Calculated properties

Within r2SCAN0, Bi2Hg3S2Cl8 [C2/m] (structure relaxed with r2SCAN+rVV10) is found to have a calculated least direct gap of 5.07 eV. In experiments on it, the band gap is 3.26 eV (optical measurement). K3B6O10Cl (KBOC) [R3m] (using the r²SCAN-relaxed structure) was studied in QSGW, where its calculated least direct gap equals 10.26 eV. Tl2Te3 [Cc] was studied in r2SCAN0, where its calculated least direct gap equals 2.08 eV. Experiment gives Tl2Te3 (C2/c) a band gap of 0.7 eV (single crystal, conductivity and Hall effect). Within HSEsol, BaY2ZnO5 [Pnma] is found to have a calculated least direct gap of 4.68 eV. Within G₀W₀@r2SCAN, AuTeI [P2_1/c] (structure relaxed with r2SCAN+rVV10) is found to have a calculated least direct gap of 1.58 eV. When AuTeI (P21/c) is measured, the optical gap is 0.9 eV (approximate value, spectral reflectance). perovskite europium titanium oxide [Pm-3m] was studied in HSE06, where its calculated least direct gap equals 0.62 eV. Ga2SnGeS6 [Fdd2] (on the r2SCAN+rVV10 structure) was studied in an optimally tuned hybrid with spin-orbit coupling, where its calculated least direct gap equals 2.66 eV. spinel cobalt chromite [Fd-3m] was studied in B3LYP, where its calculated least direct gap equals 4.00 eV. Measurements on it find a band gap of 2.5 eV (single crystal, 10 K, optical conductivity onset from reflectivity). KNb3O8 (potassium triniobate) [Cmcm] was studied in HSE06, where its calculated least direct gap equals 4.35 eV. CoBr2 (cobalt dibromide) [P-3m1] (r2SCAN+U+rVV10 relaxed structure) was studied in G₀W₀@r2SCAN+U, where its calculated least direct gap equals 4.34 eV. In experiments on CoBr2 (P-3m1), the band gap is 3.0 eV (film, 1 layer, scanning tunnelling spectroscopy). Ba2B10O17 [P-1] (using the r²SCAN-relaxed structure) was studied in an optimally tuned hybrid with spin-orbit coupling, where its calculated least direct gap equals 9.63 eV. Within PBE0, half-Heusler hafnium nickel tin is found to have a calculated least direct gap of 2.13 eV. Within PBE0, alpha-sodium antimony disulfide is found to have a calculated least direct gap of 2.31 eV. When NaSbS2 (alloy, Fm-3m) is measured, the smallest direct gap is 2.0 eV (film, optical absorption). Ba4Ga4SnSe12 [P-42_1c] was studied in r2SCAN0, where its calculated least direct gap equals 3.46 eV. When Ba4Ga4SnSe12 (P-421c) is measured, the band gap is 2.16 eV (tetragonal). Cd12Ge17B8O58 [P-4] was studied in vdW-DF-cx, where its calculated least direct gap equals 2.23 eV. rocksalt cobalt monoxide was studied in PBE+U, where its calculated least direct gap equals 2.59 eV.